According to MACE-MPA-0 (machine-learned potential), rhombohedral W3V2 [R-3m] has a lowest optical-branch frequency at the BZ center (negative for an imaginary mode) of 155.2 1/cm.
At the DFT-r2SCAN level, trigonal SnKAs [P3m1] shows a volume per atom of 31.9 Å³ per atom. In experiments on SnKAs (P63mc), the volume is 31.13 Å³/atom (diffraction).
At the DFT-r2SCAN level, monoclinic Cu2Ca2Ge2C [C2/m] shows a N(E) within ~0.2 eV of E_F of 0.436 states/eV per atom.
According to HSE06+BSE, monoclinic strontium peroxide (SrO2) [C2/c] has a binding energy of the first direct exciton of 2.435 eV, a lowest optically allowed excitonic transition energy of 4.618 eV and a BSE refractive index at 589 nm of 1.855.